DFT results

orthorhombic Cu3ScO6 (space group No. 65) was studied in r2SCAN+U, where its largest atomic moment equals 0.94 μB, its magnetisation equals 0.00 T and its lead of parallel spins over the best other order equals -46 meV per magnetic atom.
cubic Fe5Co3 (space group No. 229) was studied in DFT (r2SCAN), where its energy of formation equals -0.18 eV per atom.
Within the RPA on the bulk modulus (on r2SCAN's orbitals), Li8Bi2Te (space group Immm) is found to have a bulk modulus by the RPA of 28.3 GPa.
trigonal SrPt2O6 (space group No. 162) was studied in DFT (r2SCAN), where its calculated band gap equals 0.00 eV.
Within DFT (r2SCAN), a (110) slab of cubic Cd3MnS4 (space group No. 215) is found to have a surface energy of 0.51 J/m².
A (111) slab of murdochite-type Ni6MnO8 (space group No. 225) was studied in DFT (r2SCAN), where its surface energy equals 1.97 J/m².
Within hybrid DFT (HSE06), half-Heusler LiMgP (space group No. 216) is found to have a calculated band gap of 2.50 eV. In experiments on it, the optical gap is 2.43 eV (taken as a direct gap, at an unstated temperature).
Within DFT (r2SCAN), a (0001) slab of hexagonal Zr5CdPb3 (space group No. 193) is found to have a work function of 3.47 eV.
tetragonal FeNi5P (space group No. 123) was studied in DFT (r2SCAN), where its shear modulus equals 97 GPa and its Young's modulus equals 253 GPa.
Within hybrid DFT (HSE06), orthorhombic Ta2O5 (space group No. 62) is found to have a calculated least direct gap of 4.56 eV and a calculated band gap with spin-orbit coupling of 4.49 eV. Experiment gives Ta2O5 (Amm2) a band gap of 4.0 eV (powder, diffuse reflectance). Experiment gives Ta2O5 (phase not stated) a band gap of 4.0 eV (n-type).
Within DFT (r2SCAN), tetragonal Nb5Cu4Si4 (space group No. 87) is found to have an energy of formation of -0.54 eV per atom.
α-Ga4GeO8 (space group No. 12) was studied in hybrid DFT (HSE06), where its calculated least direct gap equals 4.27 eV.